Calculated properties

Q: What does PET-OMat-S+D3(BJ) (machine-learned potential) give for AuS2Br (space group C2221, no. 20)?
A: The ΔHf is -0.20 eV atom⁻¹.

Task: estimate the r²SCAN result for Ti4PdHg (space group P4/mmm) (on the lattice of Zr4PdHg).
Answer: average DOS within approximately ±0.2 eV of the Fermi level 0.971 states/eV per atom

Q: What does PBEsol give for SnSe2 (space group I-42d, no. 122) (constrained to the GeSe2 lattice) (remark: doubtful)?
A: The average ε∞ is 10.11 and the direction-averaged n(0) is 3.179.
Measurements on unstrained SnSe2 (P-3m1) find an electronic permittivity of 10.7 (in the basal plane) and a refractive index of 2.88 (along c).

Task: estimate the PBEsol result for MnFeO3 (space group R3).
Answer: spin polarization around the Fermi energy -5.24 %, Voigt–Reuss–Hill shear modulus 65.48 GPa, Young's modulus E in the Hill approximation 170.2 GPa, largest local spin magnetic moment μ_spin 3.361 μ_B, νH 0.300 and aggregate compressional wave velocity VP 6.417 km/s